{"compound": "HfCu2Te3", "space_group": "C2/m", "system": "-2.4% uniaxial strain along [100]", "method": "PBEsol", "E_strained − E_unstrained [meV per atom]": 3.716, "axial stress under uniaxial loading (tensile positive) [GPa]": -2.062}
{"compound": "Pb2TiCaO6", "space_group": "P4mm", "system": "on the lattice of BaTiPb2O6", "method": "HSEsol", "calculated minimum direct energy gap [eV]": 2.583}
{"compound": "C5H10N10O2", "space_group": "P-1", "method": "LDA", "remark": "doubtful", "electron effective mass m* [m_0]": 6.37}
{"compound": "Pb4SSe3", "space_group": "R-3m", "method": "PBEsol", "ΔEf [eV atom⁻¹]": -0.5}
{"compound": "Ni9TiZrY", "space_group": "R3m", "system": "-2% biaxial strain in the (0001) plane", "method": "vdW-DF2", "calculated energy band gap [eV]": 0.0}
{"compound": "Co3LiC", "space_group": "Pm-3m", "method": "SevenNet-l3i5 (machine-learned potential)", "Voigt–Reuss–Hill shear modulus [GPa]": 62.48, "isotropic Young's modulus in the Voigt–Reuss–Hill (VRH) scheme [GPa]": 166.7, "elastic stiffness coefficient c11 [GPa]": 334.4, "elastic stiffness coefficient c12 [GPa]": 83.59, "elastic stiffness coefficient c44 [GPa]": 37.60, "Poisson's ratio (Voigt–Reuss–Hill average)": 0.334}
{"compound": "Fe4IrAl5", "space_group": "P4/mmm", "system": "+0.8% biaxial strain in the (001) plane", "method": "MGGAC", "total magnetic moment per atom [μ_B/atom]": 0.8}
{"compound": "Bi4Mg2CaBa", "space_group": "Imma", "method": "PET-OMAD-S (machine-learned potential)", "ΔEf [eV atom⁻¹]": -0.6}
{"compound": "AlLi7", "space_group": "P-1", "method": "PBEsol", "N(E) within ~0.2 eV of EF [states/eV per atom]": 0.394}
{"compound": "Y2STeH2", "space_group": "P-3m1", "method": "r2SCAN", "hole effective mass mh* harmonically averaged over directions [m_0]": 0.426}
{"compound": "AlCo6Rh", "space_group": "P-6m2", "method": "r2SCAN", "N(E) within ~0.2 eV of EF [states/eV per atom]": 0.817, "spin polarization near EF [%]": -55.17, "maximum local spin moment [μB]": 1.778}
{"compound": "CdNi2AgSc4", "space_group": "R-3m", "method": "r2SCAN", "mean atomic volume [Å³/atom]": 18}
{"compound": "Si", "space_group": "C2/m", "system": "+3.6% biaxial strain in the (010) plane", "method": "rMS-RPBEl", "hole effective mass mh* harmonically averaged over directions [m_0]": 0.300, "experiment": "unstrained Si (Fd-3m): hole mass = 0.49 m_e (300 K)"}
{"compound": "Zn4Pb3S5Se2", "space_group": "R3m", "method": "MACE-MPA-0 (machine-learned potential)", "ΔEf [eV atom⁻¹]": -0.6}
{"compound": "BiCa2I", "space_group": "P3m1", "method": "AM05", "mean atomic volume [Å³/atom]": 40}
{"compound": "Ni5Gd", "space_group": "P6/mmm", "method": "PBEsol", "a [Å]": 4.825, "unit cell dimension c [Å]": 3.901, "D_calc [g/cm3]": 9.518, "mean nearest-neighbor separation [Å]": 2.461, "experiment": "a = 4.906 Å, density = 9.07 g/cm³ (CaCu5 type, X-ray density from lattice constants)"}